DFT results

With r²SCAN0, we obtain for cubic perovskite O3RbTa (on the lattice of KTaO3) a calculated energy band gap of 4.54 eV. With AM05, we obtain for CrMnNb2 [Fm-3m] a near-Fermi-level density of states (DOS, window half-width ≈ 0.2 eV) of 0.792 states/eV per atom, a mean carrier speed at the Fermi energy of 3.992 10⁵ m/s, a Voigt–Reuss–Hill shear modulus of 87.77 GPa, a Hill-averaged Young's modulus of 233.7 GPa, an elastic stiffness c11 of 422.6 GPa and an elastic stiffness c12 of 134.9 GPa. With WC, we obtain for monoclinic Cu2S3Sn (remark: doubtful: it includes the strain energy of another functional's geometry) an E_f of -0.35 eV/atom. Experiment gives Cu2S3Sn (Cc) a formation enthalpy of -263.8 kJ/mol, or -0.4557 eV/atom (powder, measured enthalpy of 2CuS + SnS reaction). Calculations on Ag2Te [Cmcm] with DFT-HSE06 (remark: doubtful: it relaxed to a cell whose proportions differ from the given one's by over 8%) yield a ΘD (elastic) of 112.8 K. Experiment gives Ag2Te (α, monoclinic, P21/c) a Debye temperature of 150 K (80 K). With r²SCAN+rVV10, we obtain for CGeSi [P-3m1] (-2.4% biaxial strain in the (0001) plane) an a of 2.973 angstrom, a unit-cell edge length c of 11.06 angstrom, a mass density of 4.421 g/cm3, a nearest-neighbor distance averaged over all atoms of 1.889 angstrom, a shortest C–X distance (X in the first shell) of 1.831 angstrom and a distance from carbon to the furthest atom in its first coordination sphere of 2.004 angstrom. With SOGGA, we obtain for C16H48Ge4Ga2P2 [P-1] (remark: doubtful) a hole effective mass (harmonic mean over directions) of 3.926 m_0. Calculations on orthorhombic AgCNS (+2% uniaxial strain along [001]) with DFT-r2SCAN yield a distance from carbon to the furthest atom in its first coordination sphere of 1.172 angstrom and a mean ε_trans of -0.541 %. With DFT-PBEsol, we obtain for FeGe2Nb [Pmmn] (spins parallel) an a of 3.624 angstrom, a b-axis length of 3.624 angstrom, a unit-cell edge length c of 9.049 angstrom, a mass density of 8.216 g/cm3 and a nearest-neighbor distance averaged over all atoms of 2.541 angstrom. With revTPSS, we obtain for A15 IrTi3 (+2.25% uniaxial strain along [110], other dimensions held) (remark: doubtful: the cells may differ in a second way, such as a distortion that only some of them made, so their differences needn't come from the stated change) a near-Fermi-level density of states (DOS, window half-width ≈ 0.2 eV) of 1.330 states/eV per atom. With DFT-HSE06, we obtain for MnP2PtY [I-4m2] a near-Fermi-level density of states (DOS, window half-width ≈ 0.2 eV) of 0.263 states/eV per atom. Calculations on YbFCl [P4/nmm] (at 6 GPa) with DFT-PBEsol (remark: doubtful: two programs disagree under PBEsol) yield a volume per atom of 14.3 Å³ per atom. Calculations on GeSe3 [P2_1/m] with r²SCAN+rVV10 yield an E_f of -0.05 eV/atom.